Cd5ZnS5Te (Cm), neutral S vacancy (site 5 of 5), 36-atom cell | GW (G0W0@r2SCAN) | calculated width of the largest electronic gap close to E_F: 1.745 eV | calculated HOMO-LUMO gap: 1.745 eV
rhombohedral BGa2InP4 (R3m), Zn at the Ga position (site 2 of 2), site fraction 1/8 | PBEsol | calculated width of the largest electronic gap close to E_F: 0.212 eV | calculated HOMO-LUMO gap: 0.000 eV
monoclinic ordered Mg0.2Cd0.8Se0.4Te0.6 (Cm) | HSE06 | calculated width of the largest electronic gap close to E_F: 1.598 eV | calculated HOMO-LUMO gap: 1.598 eV
AgBC4N4 (P-43m), Lu substituting for Ag, 1 in 4 | HSE06 | calculated width of the largest electronic gap close to E_F: 4.587 eV | calculated HOMO-LUMO gap: 0.694 eV | net magnetic moment of the simulation cell (spin only): 2 μB
CaPb2SnTe4 (P2/m) | evGW0@PBEsol | calculated width of the largest electronic gap close to E_F: 0.760 eV | calculated HOMO-LUMO gap: 0.760 eV
monoclinic calcium vanadium oxide (Ca3V2O8) (C2/m) | r2SCAN | calculated width of the largest electronic gap close to E_F: 3.880 eV | calculated HOMO-LUMO gap: 3.880 eV; vs observed: Ca3V2O8 (R3c): optical gap = 3.5 eV (fundamental absorption boundary, optical absorption)
orthorhombic ordered Cd0.125Hg0.375Zn0.5Te (Pmm2), neutral Te vacancy (next to 4 Zn), supercell of 32 atoms | r2SCAN0 | calculated width of the largest electronic gap close to E_F: 2.140 eV | calculated HOMO-LUMO gap: 2.140 eV
LiAlSe2 (Pna21), neutral Se vacancy (site 2 of 2), 32-atom cell | HSE06 | calculated width of the largest electronic gap close to E_F: 3.441 eV | calculated HOMO-LUMO gap: 3.441 eV; vs observed: undoped LiAlSe2 (Pna21): band gap = 3.6 eV (powder, optical band gap)
orthorhombic ordered Sn0.375Si0.625 (Fmm2) | HSE06 | calculated width of the largest electronic gap close to E_F: 0.556 eV | calculated HOMO-LUMO gap: 0.556 eV
trigonal LiNbO3, Bi at the Li position, site fraction 1/8 | HSE06 (remark: doubtful: the moment doesn't fit the electron count, so bands are partly filled on this k-mesh) | calculated width of the largest electronic gap close to E_F: 3.332 eV | calculated HOMO-LUMO gap: 0.000 eV | net magnetic moment of the simulation cell (spin only): 0.750 μB | maximum site-projected spin moment: 0.166 μB; vs observed: undoped LiNbO3 (R3c): optical gap = 3.81 eV (powder, direct allowed Tauc fit, UV-Visible Tauc plot)
monoclinic zinc titanium oxide (Zn2Ti3O8) (C2/m) | mBEEF | calculated width of the largest electronic gap close to E_F: 2.791 eV | calculated HOMO-LUMO gap: 2.791 eV
rhombohedral ordered Sn0.4Ge0.6Te (R3m) | HSE06 | calculated width of the largest electronic gap close to E_F: 0.632 eV | calculated HOMO-LUMO gap: 0.632 eV